First-principles data

CdHg₂STe₂ (C222) by PET-OMAD-S (machine-learned potential) -> volume 27.7 Å³/atom
herzenbergite (stannous sulfide), (100) plane strained biaxially by -2% by PBEsol (remark: doubtful: it relaxed to a cell whose proportions differ from the given one's by over 8%) -> volume 22.9 Å³/atom; vs lab value: unstrained SnS (Pnma): volume 24.19 Å³/atom (diffraction)
palmierite-type Ba₃Nb₂O₈, (101̄0) plane strained biaxially by -1% by r²SCAN -> volume 17.3 Å³/atom; vs lab value: unstrained Ba3Nb2O8 (R-3m): volume 17.29 Å³/atom (diffraction)
plumbic oxide (PbO₂) (I4/m), uniaxial [110] strain of -4.5% by CHGNet 0.3.0 (machine-learned potential) -> volume 17.8 Å³/atom; vs lab value: unstrained PbO2 (P42/mnm): volume 13.88 Å³/atom (diffraction)
LaAuNiZn (R3m) by PBEsol -> volume 19.6 Å³/atom
Rh₂Sn₃Pb (Fmm2) by r2SCAN-L -> volume 20.7 Å³/atom
InGa₅Te₃Se₃ (Cm), uniaxial [010] strain of -1% by r2SCAN+D3(BJ) -> volume 28.4 Å³/atom
BaAlGaPo₄ (I222) by PET-MAD-S 1.6+D3(BJ) (machine-learned potential) -> volume 37.3 Å³/atom
Cd₂Zn₃S₅ (Imm2) by PBEsol -> volume 21.2 Å³/atom
Rb4Au2HCl (P2/m) by PBEsol -> volume 35.7 Å³/atom
Cs3KAu2As2 (Pm) by r²SCAN -> volume 35.5 Å³/atom
beryllium telluride (BeTe) (F4̄3m) by rSCAN -> volume 22.6 Å³/atom
GaAlNSb (P-4m2) by r²SCAN -> volume 18.5 Å³/atom
ferroelectric orthorhombic zirconium(IV) oxide by r²SCAN -> volume 11.4 Å³/atom; vs lab value: volume 11.28 Å³/atom (diffraction)
TaAgNiCu (I4̄m2) by PBEsol -> volume 13.9 Å³/atom
Ti2CoGa (F-43m) by r²SCAN (remark: doubtful) -> volume 14.1 Å³/atom
lead diselenide (PbSe₂) (I4/mcm), 0.5 GPa by HSE12s -> volume 26.8 Å³/atom
TiIr7 (Fm-3m) by PET-OMat-S (machine-learned potential) -> volume 14.5 Å³/atom
K₄IBrCl₂F₄ (Amm2), (001) plane strained biaxially by -3% by PET-OMAD-S (machine-learned potential) -> volume 23.2 Å³/atom
NaCl-type scandium monosulphide, uniaxial [110] strain of +3.6% by LDA -> volume 16.7 Å³/atom; vs lab value: unstrained ScS (Fm-3m): volume 17.23 Å³/atom (diffraction)
TiRuZnSn (I-4m2) by OFR2 -> volume 15.7 Å³/atom
Mg3Cd3Se2Te4 (P3m1), -1% biaxial strain in the (0001) plane by PBEsol -> volume 31.0 Å³/atom
Ti₂Se (P6₃/mmc) by vdW-DF3-opt1 -> volume 17.0 Å³/atom; vs lab value: Ti2Se (Pnnm): volume 16.46 Å³/atom (diffraction)
LaPdSb (F4̄3m) by PBEsol -> volume 25.6 Å³/atom
CuIn₂ (Fm3̄m) by BEEF-vdW -> volume 22.7 Å³/atom
V₈Cr₃W (C2/m) by HSE12s -> volume 12.8 Å³/atom
MgZnO₂ (P4/nmm), 4.5 GPa by PBEsol+U -> volume 9.3 Å³/atom
trigonal barium silicide by PBEsol -> volume 24.4 Å³/atom; vs lab value: volume 25.20 Å³/atom (diffraction)
Rh₂PtCu₃ (Pm) by PBEsol -> volume 12.8 Å³/atom
InAl₃P₂SbAs (Amm2) by MS0 -> volume 24.5 Å³/atom
IrRh₇ (Fm3̄m) by PET-OMat-S (machine-learned potential) -> volume 14.1 Å³/atom
Cd₅S₂Se₂Te (R3m) by HISS -> volume 28.2 Å³/atom